DFT results

PET-OMAD-S (machine-learned potential) gives Cd2SSe (Cm) (Cm order with 50% unlike pairs) an energy relative to the Cm order with 44% unlike pairs of -0.964 meV/atom.
PET-MAD-S 1.6 (machine-learned potential) gives Ge2SiN4 (Cc) (P = 16 GPa) a volume of 10.0 Å³/atom.
PBEsol predicts that NbTi3C4 (Pmmm) ((001)-plane biaxial strain: -1.2%) has an energy relative to the unstrained cell of 6.416 meV/atom and a mean in-plane stress, positive in tension of -7.679 GPa.
PBE+D3(BJ) predicts that NiBrI (R3m) (+3% biaxial strain in the (0001) plane, other dimensions held) has a mean distance to the nearest neighbour of 2.649 Å, a shortest distance from I to its first shell of neighbours of 2.696 Å and a longest distance from I to its first shell of neighbours of 2.696 Å.
PBEsol predicts that YScAl2O6 (P-3m1) (on the lattice of YLuAl2O6) has a calculated smallest direct gap of 3.900 eV.
PBEsol gives BaSrHfZrO6 (P4/nmm) a volume of 14.2 Å³/atom.
SevenNet-0 (machine-learned potential) gives Ti3Nb2Cr3N8 (Pm) ((010)-plane biaxial strain: +1.2%) an energy relative to the unstrained cell of 2.412 meV/atom and a mean in-plane stress, positive in tension of 3.267 GPa.
PBE+U gives MgEuNi (P213) a formation energy of -0.02 eV/atom.
PBE predicts that SrPbSn2O6 (I-42m) (+1% [001] uniaxial strain) has a volume of 13.9 Å³/atom.
PBE predicts that GeSi4C5 (R3m) (lattice fixed to that of SnSi4C5) has a hole mass (harmonic mean over directions) of 0.546 m_e.
PBE gives Ba2MnSnO6 (P-3m1) a volume of 15.9 Å³/atom.
r2SCAN+D3(BJ) gives β-gallium nitride a volume of 11.6 Å³/atom. Measurements on GaN (P63mc) find a volume of 11.52 Å³/atom (diffraction).